{"formula": "TaNb5Si4", "sg": "P4/m", "xc": "r2SCAN", "formation energy [eV per atom]": -0.70}
{"formula": "CsMnBr4", "sg": "R-3", "xc": "r2SCAN+U", "density [g cm⁻³]": 3.97, "ΔE vs. competing phases [meV atom⁻¹]": 71}
{"formula": "V4IrPtB4", "sg": "Immm", "xc": "r2SCAN", "magnetization M [Bohr magnetons per atom]": 0.00}
{"formula": "Cs7PdP", "sg": "Cmcm", "xc": "r2SCAN", "magnetization M [Bohr magnetons per atom]": 0.00}
{"formula": "ZnP2O6", "sg": "C2", "xc": "r2SCAN", "mean atomic volume [Å³ per atom]": 12.8, "expt.": "ZnP2O6 (C2/c): volume = 11.31 Å³/atom (diffraction)"}
{"formula": "Li4NiFeO6", "sg": "C2", "xc": "r2SCAN+U", "magnetization M [Bohr magnetons per atom]": 0.00}
{"formula": "Chevrel-phase LaMo6Se8", "xc": "a Pourbaix diagram (r2SCAN, with tabulated energies of ions and oxides)", "atomic fraction lost to dissolution or gas evolution at pH 0 and 0 V (excluding O and H) [%]": 20, "Pilling–Bedworth ratio for the O-containing solids formed at pH 0 and 0 V": 0.0, "Pourbaix decomposition energy at pH 0 and 0 V [eV per atom]": 0.46}
{"formula": "Rb2NiPdF6", "sg": "P4/mmm", "xc": "HSE06", "mean atomic volume [Å³ per atom]": 15.0}
{"formula": "MnO3Cl", "sg": "Cmc21", "xc": "r2SCAN+rVV10", "mean atomic volume [Å³ per atom]": 16.4}
{"formula": "Cs2O", "sg": "Pnnm", "xc": "PBE", "mean atomic volume [Å³ per atom]": 36.0, "expt.": "Cs2O (R-3m): volume = 33.10 Å³/atom (diffraction)"}
{"formula": "KTcCuH9", "sg": "Amm2", "xc": "r2SCAN", "mean atomic volume [Å³ per atom]": 10.8}
{"formula": "LiAlSi2O6", "sg": "C2/c", "xc": "PBE", "shear modulus of elasticity [GPa]": 74.2, "Young's modulus of elasticity [GPa]": 187, "expt.": "shear modulus = 72 GPa (spodumene, single crystal, 298 K, isotropic average); LiAlSi2O6 (keatite type, P41212): Young's modulus = 118 GPa (ceramic)"}